Formula	Symmetry	System	Theory	Atomic volume [Å³/atom]	measured
VSnS4	Cmmm	-	DFT-PBEsol	20.2	-
NbMo3N4	P2/m	-1.5% uniaxial strain along [001]	DFT-PBEsol	9.9	-
forsterite (magnesium orthosilicate)	-	external pressure of 3 GPa	rigid-ion Morse (force field)	10.3	Mg2SiO4 (Pnma) at ambient pressure: volume 10.37 Å³/atom (diffraction)
Ge3Zr2HfO9	P-3m1	-	MACE-MPA-0 (machine-learned potential)	14.8	-
rhombohedral silver bismuth selenide	R-3m	(11-20) plane strained biaxially by +2.4%	SevenNet-0 (machine-learned potential)	25.9	unstrained AgBiSe2 (R-3m): volume 24.77 Å³/atom (diffraction)
BN (boron nitride)	P-6m2	(0001) plane strained biaxially by -1%	rev-vdW-DF2	8.7	unstrained BN (F-43m): volume 5.91 Å³/atom (diffraction)
ScGaN2	Cm	(001) plane strained biaxially by -0.75%	DFT (LDA)	12.0	-
TiCoNi2Al2	P3m1	(0001) plane strained biaxially by +3%	MACE-MPA-0 (machine-learned potential)	12.9	-